NiPdCoFe (Pmmm) by DFT (PBEsol) → lowest ω_opt(Γ) (< 0 if imaginary) 145.0 cm^-1
TiGeO4 (P-421m), on the lattice of SnGeO4 by DFT (PBE) → lowest ω_opt(Γ) (< 0 if imaginary) -161.2 cm^-1
GaIn₂P₃ (I4̄m2) by DFT (r2SCAN) → lowest ω_opt(Γ) (< 0 if imaginary) 66.76 cm^-1
GaInO₃ (R3̄), +2% (0001) biaxial strain by PBE+D3(BJ) → lowest ω_opt(Γ) (< 0 if imaginary) 126.4 cm^-1
AgPO3 (R3m) by DFT (PBEsol) → lowest ω_opt(Γ) (< 0 if imaginary) -141.7 cm^-1
B₆P (R3̄m) by PET-OMat-S (machine-learned potential) → lowest ω_opt(Γ) (< 0 if imaginary) 331.9 cm^-1
Ti₂BiNaO₆ (P4mm), +0.5% (001) biaxial strain by DFT-LDA → lowest ω_opt(Γ) (< 0 if imaginary) 44.17 cm^-1, relative permittivity εr (electronic contribution, averaged over directions) 6.171, n_avg (long-wavelength limit, mean over directions) 2.484, extraordinary minus ordinary refractive index -0.079 [experiment: Na0.5Bi0.5TiO3 (alloy, R3c): refractive index 2.346 (film, at 2066 nm, ellipsometry)]
SnHfO4 (Cmmm) by DFT (PBE) → lowest ω_opt(Γ) (< 0 if imaginary) 118.9 cm^-1